{"compound": "hexagonal HoMnO3", "space_group": "P6_3cm", "method": "r2SCAN+D3", "formation energy per atom [eV per atom]": -3.11}
{"compound": "Y2C electride", "space_group": "R-3m", "system": "on the r2SCAN+rVV10 structure", "method": "RPA", "formation energy per atom [eV per atom]": -0.45}
{"compound": "β-GaS", "space_group": "P6_3/mmc", "method": "r2SCAN+rVV10", "bulk elastic modulus [GPa]": 36, "experiment": "bulk modulus = 37 GPa"}
{"compound": "KV2O4(IO3)3", "space_group": "Ima2", "method": "RPBE", "remark": "it relaxed far from the starting structure", "cell volume per atom [Å³/atom]": 24.2, "experiment": "volume = 15.30 Å³/atom (293 K, diffraction)"}